First-principles data

Compound	Space group	Case	Functional	Remark	Result	experiment
alpha-Ga2O3	R-3c	-	CAM-B3LYP	-	calculated minimum direct energy gap 8.111 eV	smallest direct gap = 5.3 eV (α (corundum))
orthorhombic Cs1 Cu1 S1	Cmcm	-	r²SCAN	-	calculated minimum direct energy gap 1.781 eV	-
trigonal Pb5 S6 Sn1	P-3m1	cell parameters taken from Pb5SnSe6	DD-r2SCANH	-	calculated minimum direct energy gap 1.077 eV	-
tetragonal Cu2 Ge1 Mg1 Te4	I-42m	+4.5% biaxial strain parallel to (001)	B1WC	-	calculated minimum direct energy gap 0.717 eV	-
triclinic Ga2 Mg1 O3 Se1	P1	-	HSE06	-	calculated minimum direct energy gap 3.425 eV	-
Pb2AlNbO6	Fm-3m	+1.2% shear strain between [001] and [110]	r2SCAN+rVV10	-	calculated minimum direct energy gap 3.084 eV	-
orthorhombic Cu2 Mg1 S4 Si1	Pmn21	-	PBEsol	-	calculated minimum direct energy gap 1.728 eV	band gap = 3.2 eV (orthorhombic)
orthorhombic Ag2 Se1 Te2 Ti1	Cmc21	-	HSE06	-	calculated minimum direct energy gap 0.959 eV; harmonic mean of the directional hole effective masses 0.521 m_0	-
rhombohedral Al1 Bi2 O6 Sc1	R3	+1.5% biaxial strain parallel to (0001)	LDA	-	calculated minimum direct energy gap 2.928 eV	-
orthorhombic Au3 Se2 Ta1 Te2	Cmm2	-	PBEsol	-	calculated minimum direct energy gap 1.097 eV	-
tetragonal ordered Cd0.25Zn0.75O	P-4m2	-	HSE06	-	calculated minimum direct energy gap 1.823 eV	Cd0.25Zn0.75O (alloy, P63mc): band gap = 2.46 eV (film, near-band-edge luminescence)
ZnSiN2	R3m	at 10 GPa	rev-vdW-DF2	-	calculated minimum direct energy gap 0.907 eV	-
hexagonal Li1 Nb1 O2	P63/mmc	-2% uniaxial strain parallel to [11-20]	HSE06	-	calculated minimum direct energy gap 2.271 eV	-
tetragonal Al2 Ca1 Te4	I422	-	HSE06	-	calculated minimum direct energy gap 2.179 eV	-
LaAsO3	R3m	-	HSE06	-	calculated minimum direct energy gap 5.504 eV	-
alpha-NaCoO2	-	+2% biaxial strain parallel to (0001)	AM05+U	-	calculated minimum direct energy gap 2.375 eV	-
hexagonal C1 Ca1 F1 Li1 O3	P-6m2	-	r2SCANh	-	calculated minimum direct energy gap 5.387 eV	-
tetragonal Ag1 In1 Mn2 Te4	I-42m	(001)-plane biaxial strain: +1.5%, cell clamped out of plane	HSE06	-	calculated minimum direct energy gap 1.969 eV; maximum site-projected spin moment 4.636 Bohr magnetons; strain energy 3.869 meV per atom; ⟨σ∥⟩ (tension positive) 1.195 GPa	-
hexagonal diamond Si	P63/mmc	-	TASK	-	calculated minimum direct energy gap 1.845 eV	Si (phase not stated): smallest direct gap = 3.4 eV (4 K)
monoclinic Hf1 Ni1 S4 Zr1	Cm	(001)-plane biaxial strain: +2%, cell clamped out of plane	vdW-DF-cx	doubtful: the gap is so narrow that the bands may be crossed or inverted	calculated minimum direct energy gap 0.141 eV	-
trigonal Ba3 Cu2 Mg2 P4	P-3m1	cell parameters taken from Ba3Mg2Cu2As4	HSE06	-	calculated minimum direct energy gap 1.418 eV	-
CdHgZn2Se4	P3m1	+2.25% shear strain between [11-20] and [1-100]	r2SCAN+D3(BJ)+SOC	-	calculated minimum direct energy gap 0.519 eV	-
monoclinic In1 O8 Sb1 V2	P2	cell parameters taken from BiSbV2O8	WC	-	calculated minimum direct energy gap 2.360 eV	-
trigonal ordered Sc0.25Al0.75N	P3m1	-1% biaxial strain parallel to (0001)	HSE06	-	calculated minimum direct energy gap 4.180 eV	-